1. CaAuAg [Imma]: MACE-MPA-0 (machine-learned potential) bulk modulus 55 GPa
2. Al3P2As [C2/m]: GGA-PBEsol mean distance from the Al site to its 4 nearest neighbours 2.460 Å
3. PbRb2O3 [Cmc2_1], same cell size and shape as Cs2PbO3: optPBE-vdW calculated smallest direct gap 1.136 eV
4. BiTlF4 [R-3m]: r²SCAN (remark: doubtful: two programs disagree under PBEsol) volume 18.3 Å³ per atom
5. BaNiZnAl2 [I4mm]: GGA-PBEsol lowest optical phonon at the zone centre (negative if imaginary) 102.7 cm⁻¹
6. Sn2Cu5 [P4/mmm]: MACE-MPA-0 (machine-learned potential) formation energy 0.09 eV per atom
7. Al2AuAgO4 [P-6m2]: PET-OMat-S (machine-learned potential) shear modulus (Hill average) 71.51 GPa, Young's modulus (Hill average) 187.1 GPa, elastic constant C11 288.1 GPa, elastic constant C12 86.10 GPa, elastic constant C13 71.85 GPa, elastic constant C33 448.0 GPa
8. SnCd2Mg [P4/mmm], same cell size and shape as MgAg2Sn: LDA density of states within about 0.2 eV of the Fermi level 0.330 states/eV per atom, mean Fermi velocity 12.29 10⁵ m/s
9. Mg2GeSiN4 [I-4]: r²SCAN density 3.832 g/cm³, mean distance to the nearest neighbour 1.851 Å, lattice constant a 4.637 Å, lattice constant c 8.277 Å, mean distance from the Mg site to its 4 nearest neighbours 2.088 Å
10. InGaSrS4 [P4/nbm]: GGA-PBEsol hole mass (harmonic mean over directions) 0.901 m_e, shear modulus (Hill average) 21.24 GPa, Young's modulus (Hill average) 53.34 GPa, elastic constant C11 58.66 GPa, elastic constant C12 20.16 GPa
11. YLa2O3 [P-3m1]: GGA-PBEsol volume 15.5 Å³ per atom
12. SnMgPb2Te4 [R3m], biaxial ε_∥ = +2%, (11-20) plane: r²SCAN lowest optical phonon at the zone centre (negative if imaginary) 29.59 cm⁻¹
13. marcasite iron disulphide, P = 8 GPa: GGA-PBEsol elastic Debye temperature 757.3 K; vs lab value: FeS2 (Pa-3) at ambient pressure: Debye temperature = 637 K (calorimetric, near 0 K, from T^3 law)
14. CaNiZn [Imma]: r²SCAN formation energy -0.19 eV per atom
15. 6H-SiC [P63mc], +3% biaxial strain in the (11-20) plane: SevenNet-0 (machine-learned potential) volume 11.0 Å³ per atom; vs lab value: unstrained SiC (6-layer polytype, P63mc): volume = 10.36 Å³/atom (diffraction)
16. ordered Mg0.5Zn0.5Ag [Fm-3m]: OFR2 calculated band gap 0.00 eV
17. NiCr4AgSe8 [F-43m]: PET-OMat-S (machine-learned potential) lowest optical phonon at the zone centre (negative if imaginary) 83.53 cm⁻¹
18. NbTiSi [P4/nmm]: HISS lowest optical phonon at the zone centre (negative if imaginary) 146.9 cm⁻¹
19. wolframite-type scandium tantalate, uniaxially strained by +2% along [100]: PET-OMat-S+D3(BJ) (machine-learned potential) volume 11.8 Å³ per atom
20. Au6Rb2Se3S [Cm]: PET-MAD-S 1.6 (machine-learned potential) bulk modulus 15 GPa
21. Hf2IrPd [I4/mmm]: r²SCAN lowest optical phonon at the zone centre (negative if imaginary) 60.79 cm⁻¹
22. indium sulphide [C2/m]: GGA-PBEsol (remark: without LO-TO splitting) highest zone-center phonon 303 cm⁻¹; vs lab value: In2S3 (tetragonal defect spinel, I41/amd): highest zone-centre phonon = 367 cm⁻¹ (Raman scattering)
23. Be3CdSTe3 [R3m]: r²SCAN+rVV10 calculated smallest direct gap 2.028 eV
24. Hg2AsI2 [P-1], P = 2 GPa: HSE06+D3(BJ) calculated band gap 1.79 eV
25. ordered Al0.5In0.5N [P-4m2], uniaxially strained by +2% along [100]: r²SCAN lattice constant c 4.656 Å, density 5.467 g/cm³, mean distance to the nearest neighbour 1.980 Å, shortest distance from N to its first shell of neighbours 1.920 Å, longest distance from N to its first shell of neighbours 2.149 Å, mean transverse strain -0.564 %
26. Ti6O [P-31m]: HISS volume 14.9 Å³ per atom; vs lab value: volume = 15.43 Å³/atom (diffraction)
27. Al3InSb2As2 [Cm]: GGA-PBEsol volume 27.2 Å³ per atom
28. TiCdSeO6 [P312], same cell size and shape as CdTiTeO6: B3LYP calculated smallest direct gap 3.301 eV
29. LaZnSi [P-6m2], +3% biaxial strain in the (0001) plane: r²SCAN+rVV10 volume 23.3 Å³ per atom
30. ScYNa2Se3S [Pm]: HSE06 bulk modulus 45 GPa
31. ZrRb2Cl2Br4 [C2/m], uniaxially strained by -2% along [010]: r²SCAN lattice constant a 12.65 Å, lattice constant b 7.391 Å, lattice constant c 6.276 Å, density 3.715 g/cm³, mean distance to the nearest neighbour 2.755 Å, shortest distance from Br to its first shell of neighbours 2.638 Å
32. beta1-Cu3Al [Fm-3m], -1.5% uniaxial strain along [111]: GGA-PBEsol (remark: without LO-TO splitting) highest zone-center phonon 318 cm⁻¹